{"compound": "Ta2VCN2", "space_group": "Amm2", "method": "GGA-PBE", "atomic volume [Å3/atom]": 11.2}
{"compound": "SnSi₄C₃Ge₂", "space_group": "No. 160", "system": "at 1.5 GPa", "method": "GGA-PBE", "atomic volume [Å3/atom]": 15.5}
{"compound": "MgSnSTe", "space_group": "P4/mmm", "method": "MACE-MPA-0 (machine-learned potential)", "atomic volume [Å3/atom]": 26.0}
{"compound": "PbSnSe₂", "space_group": "No. 166", "system": "+3.6% uniaxial strain along [11-20]", "method": "r²SCAN", "atomic volume [Å3/atom]": 28.8}
{"compound": "half-Heusler MgAuSn", "system": "at 3 GPa", "measured": "MgAuSn (F-43m) at ambient pressure: volume = 21.95 Å³/atom (diffraction)", "method": "PBE+D3(BJ)", "atomic volume [Å3/atom]": 21.7}
{"compound": "PbSi₂C₂Sn", "space_group": "No. 44", "method": "GGA-PBE", "atomic volume [Å3/atom]": 18.8}
{"compound": "GdNi₅Pb", "space_group": "No. 194", "method": "PBE+U", "atomic volume [Å3/atom]": 14.9}
{"compound": "MoCo₃GeSi₃", "space_group": "No. 146", "method": "GGA-PBEsol", "atomic volume [Å3/atom]": 12.0}
{"compound": "ordered Cd₀.₅Hg₀.₅Se", "space_group": "No. 31", "method": "GGA-PBEsol", "atomic volume [Å3/atom]": 28.6}
{"compound": "HfVNb₂N₄", "space_group": "No. 25", "method": "GGA-PBEsol", "atomic volume [Å3/atom]": 10.1}
{"compound": "Ga₅SbSe₂Te₇", "space_group": "No. 156", "method": "rVV10", "atomic volume [Å3/atom]": 27.9}
{"compound": "KYS₂", "space_group": "No. 166", "system": "+1.5% uniaxial strain along [1-100]", "measured": "unstrained KYS2 (R-3m): volume = 25.54 Å³/atom (293 K, diffraction)", "method": "GGA-PBE", "atomic volume [Å3/atom]": 26.4}
{"compound": "ordered NiGe₀.₅Si₀.₅", "space_group": "No. 26", "system": "+0.5% biaxial strain in the (010) plane", "method": "PET-MAD-S 1.6 (machine-learned potential)", "atomic volume [Å3/atom]": 12.7}
{"compound": "ordered Si₀.₅Ge₀.₅", "space_group": "No. 44", "system": "+0.8% uniaxial strain along [100]", "method": "GGA-PBEsol", "atomic volume [Å3/atom]": 21.4}
{"compound": "Na2LiClBr2", "space_group": "P3m1", "system": "-3% biaxial strain in the (0001) plane", "method": "PET-OMat-S (machine-learned potential)", "atomic volume [Å3/atom]": 22.9}
{"compound": "La₂IrAuSi₂", "space_group": "No. 44", "method": "PET-OMAD-S (machine-learned potential)", "atomic volume [Å3/atom]": 22.0}
{"compound": "AlN", "system": "+1.6% biaxial strain in the (10-10) plane", "measured": "unstrained AlN (P63mc): volume = 10.43 Å³/atom (diffraction)", "method": "GGA-PBEsol", "atomic volume [Å3/atom]": 10.7}
{"compound": "SiPCl", "space_group": "Ima2", "system": "at 1 GPa", "method": "PBE+D3(BJ)", "atomic volume [Å3/atom]": 23.4}
{"compound": "B2 W₀.₅Mo₀.₅", "method": "AM05", "atomic volume [Å3/atom]": 15.5}
{"compound": "TaSiCSn", "space_group": "P3m1", "method": "GGA-PBEsol", "atomic volume [Å3/atom]": 16.4}
{"compound": "Ti₃Nb₂N₅", "space_group": "No. 166", "method": "DFT-LDA", "atomic volume [Å3/atom]": 9.6}
{"compound": "RuNiAl₂", "space_group": "No. 123", "method": "GGA-PBEsol", "atomic volume [Å3/atom]": 12.5}
{"compound": "ordered In₀.₂₅Ga₀.₂₅Al₀.₅Sb", "space_group": "No. 8", "method": "GGA-PBE", "atomic volume [Å3/atom]": 31.6}
{"compound": "Ni", "system": "-0.75% biaxial strain in the (001) plane", "measured": "unstrained Ni (Fm-3m): volume = 10.94 Å³/atom (diffraction)", "method": "MEAM (force field)", "atomic volume [Å3/atom]": 10.8}